## Ca2RhO4 (I4/mmm)
r²SCAN+SOC results
total magnetic moment per atom: 0.14 μ_B/atom

## MgPbSSe (R3m), +2.4% strain applied along the [0001] axis
PBEsol results
atomic volume: 23.1 Å³ per atom

## Cd2ZnSSe2 (Cmc2_1)
HSE06 results
atomic volume: 25.7 Å³ per atom

## C10H6F6N2O2 (P-1)
GW (G0W0 from r²SCAN) results
calculated minimum direct energy gap: 5.619 eV

## ordered Cd0.25Hg0.25Zn0.5Se0.125S0.875 (Pm)
PBEsol results
electron band mass: 0.09 mₑ

## CSe2 (Pnma)
HSE06+D3 results
remark: doubtful: two programs disagree under rVV10
lattice parameter along the a axis: 9.298 Å

## Sb2S3 (R-3c)
HSE06 results
calculated bandgap: 1.65 eV
experiment: Sb2S3 (orthorhombic stibnite, Pnma): band gap 1.7 eV (single crystal, optical absorption)

## Cu8Ga (I4/mmm)
PET-OMat-S (machine-learned potential) results
formation enthalpy: -0.05 eV/atom